First-principles data

Calculations on Al$_{2}$PAs [R3m] with PBE yield a wavenumber of the lowest-lying optical phonon at the Brillouin zone centre (negative if imaginary) of 90.40 cm⁻¹. With LDA, we obtain for wurtzite InP [P63mc] a bulk modulus K of 71 GPa. When InP (F-43m) is measured, the bulk modulus is 72.5 GPa. Calculations on Sr$_{4}$Te$_{3}$Se [Pm-3m] with MACE-MPA-0 (machine-learned potential) yield a heat of formation of -1.82 eV per atom. Calculations on MnC2O6 [P21/c] (magnetic moments reversed on every other (001) plane) with PBE+D3(BJ) yield a mean atomic volume of 14.0 Å³ per atom. When MnC2O6 (C2/c) is measured, the volume is 14.68 Å³/atom (diffraction). Calculations on Pb2HfTiO6 [Pmm2] with MACE-MPA-0 (machine-learned potential) yield a wavenumber of the lowest-lying optical phonon at the Brillouin zone centre (negative if imaginary) of -48.20 cm⁻¹. With GLLB-SC, we obtain for H$_{2}$ZrTeO$_{6}$ [R-3] an electron band mass of 1.19 mₑ. With EAM (force field), we obtain for ZrCu [Pm-3m] ((001) in-plane biaxial strain of -0.75%) a mean atomic volume of 16.2 Å³ per atom. Calculations on BaTaO$_{3}$ [Pm-3m] with PBEsol yield a crystallographic density D$_{x}$ of 9.018 g cm⁻³, an average nearest-neighbor distance of 2.204 Å, a unit cell dimension a of 4.070 Å and an average nearest-neighbor distance at the 6-coordinate Ta site of 2.035 Å.